DFT results

| Formula | Symmetry | Case | Functional | Remark | Result | experiment |
|---|---|---|---|---|---|---|
| CsCl-type ruthenium aluminide | - | -1.6% [001] uniaxial strain | PET-MAD-S 1.6 (machine-learned potential) | - | E(ε) − E(0) 2.534 meV/atom; longitudinal stress in uniaxial tension (+) or compression (−) -3.881 GPa | - |
| monoclinic Fe3Ni2 | C2/m | +2.4% equibiaxial strain in (100) | r2SCAN meta-GGA | doubtful: the cells may differ in a second way, such as a distortion that only some of them made, so their differences needn't come from the stated change | N(E) within ~0.2 eV of E_F 0.714 states/eV per atom; electron spin polarization in an energy window around E_F -63.30 % | - |
| spinel MgRh2O4 | Fd-3m | +1% equibiaxial strain in (111) | GGA-PBEsol | - | unit cell dimension a 8.551 Å; density ρ 6.252 g/cc; average distance from each atom to its closest neighbor 2.023 Å; distance from magnesium to the closest atom in its first coordination shell 2.005 Å; largest Mg–ligand distance in the first coordination shell 2.020 Å; out-of-plane strain normal to (111) -1.076 % | unstrained MgRh2O4 (Fd-3m): a = 8.53 Å (powder) |
| rhombohedral In3ScO6 | R3 | - | MACE-MPA-0+D3(BJ) (machine-learned potential) | - | lowest optical phonon frequency at Γ (imaginary shown as negative) 128.3 cm-1 | - |